{"formula": "Ba3SiO", "sg": "Pnma", "xc": "HSE06 hybrid DFT", "calculated band-gap energy [eV]": 0.67, "experiment": "band gap 0.62 eV (orthorhombic inverse perovskite, ceramic, 300 K, diffuse reflectance)"}
{"formula": "OsIr5La12O36", "sg": "P-1", "xc": "HSE06 hybrid DFT", "calculated band-gap energy [eV]": 1.23}
{"formula": "AlBiS2", "sg": "P2/c", "xc": "HSE06 with spin-orbit coupling", "calculated band-gap energy [eV]": 0.00}
{"formula": "TiScO3", "sg": "Pnma", "xc": "HSE06 hybrid DFT", "calculated band-gap energy [eV]": 2.05}